{"compound": "Fe7Ga", "space_group": "I4/mmm", "method": "r2SCAN", "cell volume per atom [Å^3/atom]": 11.8}
{"compound": "trigonal W2Cd2Li2O9", "space_group": "P-3c1, trigonal", "method": "HSE06", "cell volume per atom [Å^3/atom]": 12.7}
{"compound": "La2Zn6Si3", "space_group": "P-62m", "method": "r2SCAN", "cell volume per atom [Å^3/atom]": 18.6}
{"compound": "monoclinic Ti3Hf2Ge4", "space_group": "P21/c, monoclinic", "method": "r2SCAN", "cell volume per atom [Å^3/atom]": 16.8}
{"compound": "monoclinic Cd3PdBa3", "space_group": "C2/m, monoclinic", "method": "r2SCAN", "cell volume per atom [Å^3/atom]": 34.6}
{"compound": "LiPdTe", "space_group": "F-43m", "method": "r2SCAN", "cell volume per atom [Å^3/atom]": 19.8}
{"compound": "orthorhombic Zn3Sr2O5", "space_group": "Amm2, orthorhombic", "method": "HSEsol", "cell volume per atom [Å^3/atom]": 14.2}
{"compound": "monoclinic WZnO4", "space_group": "C2/m, monoclinic", "method": "r2SCAN", "cell volume per atom [Å^3/atom]": 13.5, "observed": "WZnO4 (P2/c): volume = 11.07 Å³/atom (293 K, diffraction)"}